{"compound": "C₃H₅N₅", "space_group": "P2₁/c, no. 14", "method": "r2SCAN+rVV10 shifted to the HSE06 gap", "long-wavelength index of refraction": 1.79, "clamped-ion dielectric permittivity ε(∞)": 3.21, "real part of the complex refractive index at 589 nm": 1.83, "long-wavelength birefringence": 0.448, "Δn at 589 nm": 0.498, "Abbe value": 28}
{"compound": "Hg₂PaBr₄", "space_group": "C2/m, no. 12", "method": "r2SCAN+rVV10 shifted to the HSE06 gap", "long-wavelength index of refraction": 2.21, "clamped-ion dielectric permittivity ε(∞)": 4.88, "real part of the complex refractive index at 589 nm": 2.34, "long-wavelength birefringence": 0.090, "Δn at 589 nm": 0.204, "direct absorption edge (α = 1 μm⁻¹) [eV]": 1.76}
{"compound": "BiN₃S₄Cl₄", "space_group": "P1̄, no. 2", "method": "r2SCAN+rVV10 shifted to the HSE06 gap", "long-wavelength index of refraction": 2.12, "clamped-ion dielectric permittivity ε(∞)": 4.49, "real part of the complex refractive index at 589 nm": 2.24, "long-wavelength birefringence": 0.466, "Δn at 589 nm": 0.582, "Abbe value": 11}
{"compound": "BaLa₂F₈", "space_group": "C2/m, no. 12", "method": "r2SCAN shifted to the HSE06 gap", "long-wavelength index of refraction": 1.57, "clamped-ion dielectric permittivity ε(∞)": 2.47, "real part of the complex refractive index at 589 nm": 1.58, "long-wavelength birefringence": 0.020, "Δn at 589 nm": 0.020, "Abbe value": 100}
{"compound": "Na₃PO₃S", "space_group": "R3c, no. 161", "method": "r2SCAN shifted to the HSE06 gap", "long-wavelength index of refraction": 1.67, "clamped-ion dielectric permittivity ε(∞)": 2.79, "real part of the complex refractive index at 589 nm": 1.69, "long-wavelength birefringence": 0.091, "Δn at 589 nm": 0.099, "Abbe value": 41}
{"compound": "Y3O3Se", "space_group": "R-3", "method": "r2SCAN shifted to the HSE06 gap", "long-wavelength index of refraction": 2.52, "clamped-ion dielectric permittivity ε(∞)": 6.33, "real part of the complex refractive index at 589 nm": 2.87, "long-wavelength birefringence": 0.032, "Δn at 589 nm": 0.064, "direct absorption edge (α = 1 μm⁻¹) [eV]": 1.58}
{"compound": "CaBeB₁₄", "space_group": "Imma, no. 74", "method": "r2SCAN shifted to the HSE06 gap", "long-wavelength index of refraction": 2.94, "clamped-ion dielectric permittivity ε(∞)": 8.65, "real part of the complex refractive index at 589 nm": 3.12, "long-wavelength birefringence": 0.059, "Δn at 589 nm": 0.074, "direct absorption edge (α = 1 μm⁻¹) [eV]": 2.77}
{"compound": "copper silver selenide", "space_group": "Pnma, no. 62", "method": "r2SCAN shifted to the HSE06 gap", "long-wavelength index of refraction": 3.34, "clamped-ion dielectric permittivity ε(∞)": 11.2, "real part of the complex refractive index at 589 nm": 3.60, "long-wavelength birefringence": 0.470, "Δn at 589 nm": 0.187, "direct absorption edge (α = 1 μm⁻¹) [eV]": 0.83}
{"compound": "CaAg₂InCl₈", "space_group": "P2/m, no. 10", "method": "r2SCAN+rVV10 shifted to the HSE06 gap", "long-wavelength index of refraction": 2.76, "clamped-ion dielectric permittivity ε(∞)": 7.61, "real part of the complex refractive index at 589 nm": 2.05, "long-wavelength birefringence": 2.005, "Δn at 589 nm": 0.477, "direct absorption edge (α = 1 μm⁻¹) [eV]": 0.73}
{"compound": "Cs₃BeF₅", "space_group": "I4/mcm, no. 140", "method": "r2SCAN shifted to the HSE06 gap", "long-wavelength index of refraction": 1.50, "clamped-ion dielectric permittivity ε(∞)": 2.26, "real part of the complex refractive index at 589 nm": 1.51, "long-wavelength birefringence": 0.000, "Δn at 589 nm": 0.000, "Abbe value": 87}
{"compound": "ZnNiPdF₆", "space_group": "P3̄1c, no. 163", "method": "r2SCAN+U shifted to the HSE06 gap", "long-wavelength index of refraction": 1.63, "clamped-ion dielectric permittivity ε(∞)": 2.64, "real part of the complex refractive index at 589 nm": 1.65, "long-wavelength birefringence": 0.015, "Δn at 589 nm": 0.015, "Abbe value": 36}
{"compound": "Fr₂MnH₅", "space_group": "I4mm, no. 107", "method": "r2SCAN shifted to the HSE06 gap", "long-wavelength index of refraction": 1.72, "clamped-ion dielectric permittivity ε(∞)": 2.95, "real part of the complex refractive index at 589 nm": 1.78, "long-wavelength birefringence": 0.026, "Δn at 589 nm": 0.027, "Abbe value": 14}
{"compound": "Rb₆I₃Br₂Cl", "space_group": "C2/m, no. 12", "method": "r2SCAN+rVV10 shifted to the HSE06 gap", "long-wavelength index of refraction": 1.65, "clamped-ion dielectric permittivity ε(∞)": 2.73, "real part of the complex refractive index at 589 nm": 1.68, "long-wavelength birefringence": 0.005, "Δn at 589 nm": 0.005, "Abbe value": 32}
{"compound": "Cr₂MoO₈", "space_group": "Cmm2, no. 35", "method": "r2SCAN+U+rVV10 shifted to the HSE06 gap", "long-wavelength index of refraction": 2.38, "clamped-ion dielectric permittivity ε(∞)": 5.68, "real part of the complex refractive index at 589 nm": 2.60, "long-wavelength birefringence": 0.221, "Δn at 589 nm": 0.350, "direct absorption edge (α = 1 μm⁻¹) [eV]": 2.60}
{"compound": "Ag₂In₂GeS₆", "space_group": "Cc, no. 9", "method": "r2SCAN shifted to the HSE06 gap", "long-wavelength index of refraction": 2.41, "clamped-ion dielectric permittivity ε(∞)": 5.82, "real part of the complex refractive index at 589 nm": 2.60, "long-wavelength birefringence": 0.034, "Δn at 589 nm": 0.047, "direct absorption edge (α = 1 μm⁻¹) [eV]": 2.31}
{"compound": "Rb₂PbO₂", "space_group": "P1̄, no. 2", "method": "r2SCAN+rVV10 shifted to the HSE06 gap", "long-wavelength index of refraction": 1.95, "clamped-ion dielectric permittivity ε(∞)": 3.79, "real part of the complex refractive index at 589 nm": 2.05, "long-wavelength birefringence": 0.070, "Δn at 589 nm": 0.090, "direct absorption edge (α = 1 μm⁻¹) [eV]": 3.17}
{"compound": "K₄Ba₂SnP₄", "space_group": "Cc, no. 9", "method": "r2SCAN+rVV10 shifted to the HSE06 gap", "long-wavelength index of refraction": 2.52, "clamped-ion dielectric permittivity ε(∞)": 6.36, "real part of the complex refractive index at 589 nm": 2.89, "long-wavelength birefringence": 0.077, "Δn at 589 nm": 0.112, "direct absorption edge (α = 1 μm⁻¹) [eV]": 1.61}
{"compound": "C12H8MoN2O4Zn", "space_group": "P21/m", "method": "r2SCAN+rVV10 shifted to the HSE06 gap", "long-wavelength index of refraction": 1.99, "clamped-ion dielectric permittivity ε(∞)": 3.97, "real part of the complex refractive index at 589 nm": 2.09, "long-wavelength birefringence": 0.510, "Δn at 589 nm": 0.628, "Abbe value": 13}
{"compound": "C₇H₁₄Cl₂N₆OS₂", "space_group": "P1̄, no. 2", "method": "r2SCAN+rVV10 shifted to the HSE06 gap", "long-wavelength index of refraction": 1.79, "clamped-ion dielectric permittivity ε(∞)": 3.22, "real part of the complex refractive index at 589 nm": 1.84, "long-wavelength birefringence": 0.244, "Δn at 589 nm": 0.284, "Abbe value": 23}
{"compound": "CrAt₃", "space_group": "R3̄, no. 148", "method": "r2SCAN+rVV10 shifted to the HSE06 gap", "long-wavelength index of refraction": 2.87, "clamped-ion dielectric permittivity ε(∞)": 8.26, "real part of the complex refractive index at 589 nm": 3.04, "long-wavelength birefringence": 0.102, "Δn at 589 nm": 0.310, "direct absorption edge (α = 1 μm⁻¹) [eV]": 1.48}
{"compound": "CaC2-type barium peroxide", "method": "r2SCAN shifted to the HSE06 gap", "long-wavelength index of refraction": 1.81, "clamped-ion dielectric permittivity ε(∞)": 3.29, "real part of the complex refractive index at 589 nm": 1.84, "long-wavelength birefringence": 0.135, "Δn at 589 nm": 0.138, "Abbe value": 49, "observed": "refractive index 1.775 (at 589 nm, middle principal value)"}
{"compound": "CaSn₃Te₄", "space_group": "I4/mmm, no. 139", "method": "r2SCAN+rVV10 shifted to the HSE06 gap", "long-wavelength index of refraction": 5.38, "clamped-ion dielectric permittivity ε(∞)": 29.0, "real part of the complex refractive index at 589 nm": 3.27, "long-wavelength birefringence": 0.844, "Δn at 589 nm": 0.568, "direct absorption edge (α = 1 μm⁻¹) [eV]": 0.55}
{"compound": "4H-tin diselenide", "method": "r2SCAN+rVV10 shifted to the HSE06 gap", "long-wavelength index of refraction": 3.06, "clamped-ion dielectric permittivity ε(∞)": 9.39, "real part of the complex refractive index at 589 nm": 3.73, "long-wavelength birefringence": 0.047, "Δn at 589 nm": 0.504, "direct absorption edge (α = 1 μm⁻¹) [eV]": 1.78, "observed": "SnSe2 (CdI2 type, P-3m1): size of the birefringence 0.38 (single crystal, at 1000 nm); SnSe2 (P-3m1): refractive index 3.26 (at 589 nm, middle principal value), electronic permittivity 10.7 (in the basal plane)"}
{"compound": "chlorobenzoic acid", "space_group": "P1̄, no. 2", "method": "r2SCAN+rVV10 shifted to the HSE06 gap", "long-wavelength index of refraction": 1.82, "clamped-ion dielectric permittivity ε(∞)": 3.30, "real part of the complex refractive index at 589 nm": 1.88, "long-wavelength birefringence": 0.544, "Δn at 589 nm": 0.626, "Abbe value": 18}